DFT results

| crystal | symmetry | case | functional | remark | result | experiment |
|---|---|---|---|---|---|---|
| Mg₂SiO₄ (dimagnesium silicate) | #227 | - | r2SCAN+D3(BJ) | - | formation energy per atom -3.1 eV/atom | formation enthalpy = -513.3 kcal/mol (spinel, 298 K) |
| NdCuSi | #194 | - | PBEsol+U | - | average DOS within approximately ±0.2 eV of the Fermi level 0.501 states/eV per atom; spin polarisation in the vicinity of the Fermi level 42.02 %; maximum spin magnetic moment on a single atom 3.030 μ_B | - |
| Sb₂AsS₂ | #12 | - | HSE06+D3(BJ) | - | V/N 22 Å³/atom | volume = 24.04 Å³/atom (diffraction) |
| Ag2GeS3 | Cc | - | PET-OMAD-S (machine-learned potential) | - | incompressibility 60 GPa | - |
| AuAgBi₄ | #123 | - | PBEsol | - | average DOS within approximately ±0.2 eV of the Fermi level 0.319 states/eV per atom | - |
| ScNbO4 | C2/m | +2.4% biaxial strain in the (001) plane | r2SCAN+D3(BJ)-ATM | - | V/N 14 Å³/atom | - |
| Cd₄MgZnSe₅Te | #8 | -2% (001) biaxial strain | PET-OMat-S (machine-learned potential) | - | V/N 29 Å³/atom | - |
| Ni₂GeO₄ (nickel orthogermanate) | #227 | at 12 GPa | MS-B86bl | - | maximum spin magnetic moment on a single atom 1.644 μ_B | Ni2GeO4 (cubic, Fd-3m) at ambient pressure: ordered moment = 2.2 μB (for Ni, 4.2 K) |
| Y₃AgO₆ | #10 | at the lattice parameters of La₃AgO₆ | PBEsol | doubtful | average ε_∞ 5.551; static refractive index n(0) averaged over directions 2.356 | - |
| 4H-metallic silver | - | - | HSE06 | - | lowest zone-centre optic mode frequency (negative when imaginary) 44.34 cm-1 | - |
| Sc2MnNi2Sn | P-3m1 | on the lattice of Sc2MnRu2Sn | r2SCAN+rVV10 | - | average DOS within approximately ±0.2 eV of the Fermi level 0.495 states/eV per atom; spin polarisation in the vicinity of the Fermi level 12.34 %; maximum spin magnetic moment on a single atom 4.119 μ_B | - |
| TaHfV₂N₄ | #25 | - | PBEsol | - | V/N 10 Å³/atom | - |